Computed values

| Compound | Symmetry | Case | Theory | Remark | Highest-frequency Γ mode without LO–TO splitting [cm⁻¹] | measured |
|---|---|---|---|---|---|---|
| MgHgTe2 | P-4m2, No. 115 | +1% biaxial strain parallel to (001) | PET-OMat-S+D3(BJ) (machine-learned potential) | without LO-TO splitting | 252 | - |
| K2NiF4-type Rb2ZnF4 | - | - | r2SCAN | without LO-TO splitting | 371 | - |
| alpha-B | - | -1.2% biaxial strain parallel to (0001) | r2SCAN+D4 | without LO-TO splitting | 1217 | - |
| MgCu2SiSeTe3 | Cm, No. 8 | +2.25% biaxial strain parallel to (001) | PBEsol | without LO-TO splitting | 359 | - |
| BiTe | Fm-3m, No. 225 | - | BEEF-vdW | without LO-TO splitting | 84 | BiTe (P-3m1): highest zone-centre phonon 128 cm⁻¹ (film, Raman at room temperature) |
| Zr3PdAu5Al3 | Imm2, No. 44 | - | EAM (force field) | without LO-TO splitting | 207 | - |
| Hg4ZnS4Se | R3m, No. 160 | - | r2SCAN | without LO-TO splitting | 312 | - |
| spinel MgV2O4 | - | uniaxial strain ε = -1.6% along [001] | SevenNet-0 (machine-learned potential) | not the ground state; without LO-TO splitting | 590 | - |